| Formula | Symmetry | Case | Theory | Remark | Calculated band gap [eV] | observed |
|---|---|---|---|---|---|---|
| Ga4Al2PSb5 | P3m1 | - | SG4 | - | 0.0 | - |
| AgAlSe2 | R-3m | - | PBEsol | - | 0.9 | AgAlSe2 (I-42d): band gap = 2.7 eV (powder, diffuse reflectance) |
| HfTiVSi6 | Cm | - | HSE06 | - | 0.0 | - |
| NbRu2Al | Fm-3m | +0.8% uniaxial strain along [001] | LDA | - | 0.0 | - |
| MgTaIr2 | Pmmm | - | HSE06 | - | 0.0 | - |
| ordered In0.2Al0.8N | R-3m | - | HSE06 | - | 4.2 | In0.2Al0.8N (alloy, P63mc): band gap = 4.24 eV (film, along c, 300 K, spectroscopic ellipsometry) |
| Hf2Pd | I4/mmm | - | r²SCAN-L | - | 0.0 | - |
| MgAg2SnS4 | P-42m | - | r²SCAN0 | - | 2.6 | - |
| ZrNbV2Ge2 | P4mm | - | HSE06 | - | 0.0 | - |
| GeS | Cmcm | - | HSE06 | - | 0.6 | GeS (orthorhombic, Pnma): band gap = 1.8 eV |
| chalcopyrite AgInSe2 | - | - | GAM | - | 0.2 | band gap = 1.24 eV (chalcopyrite) |
| AuBGeO4 | I-4 | - | PBEsol | - | 0.3 | - |
| ordered In0.75Ga0.25As | Pmm2 | - | SOGGA | - | 0.0 | In0.75Ga0.25As (alloy, F-43m): band gap = 0.57 eV (13 K, photoluminescence) |
| GeC | R-3m | +3% biaxial strain in the (10-10) plane | HSE06 | - | 1.0 | - |
| B3PAsSb | Imm2 | - | B1WC | - | 1.4 | - |
| Y4Se3O4 | Amm2 | on the lattice of La4Se3O4 | OFR2 | doubtful: the k-mesh, or the interpolation on it, may be too coarse | 0.3 | - |
| AuCu2Zn | P4/mmm | - | MN12-SX | - | 0.0 | - |
| Mn2CoGa | F-43m | +3.6% biaxial strain in the (001) plane | PBEsol+SOC | - | 0.0 | unstrained Mn2CoGa (F-43m): band gap = 0 eV (metallic, no gap) |
| alpha-CdSO4 | - | at 2 GPa | HSE06 | - | 5.3 | - |
| ordered Ga0.25Al0.75N | Amm2 | -1% uniaxial strain along [100] | evGW0@PBEsol | - | 4.6 | Ga0.25Al0.75N (alloy, P63mc): band gap = 5.2 eV (film, doped, 295 K, photoluminescence) |
| Li3NbSeTe3 | R3m | - | r²SCAN0 | - | 1.8 | - |
| YHfPt4Zn2 | P-6m2 | - | HSE06 | - | 0.0 | - |
| InHgBi2As2 | Pm | on the lattice of CdHgBi2As2 | HSE06 | - | 0.0 | - |
| Cu5Sn | C2/m | - | N12 | - | 0.0 | Cu5Sn (phase not stated): band gap = 0 eV (metallic, no gap) |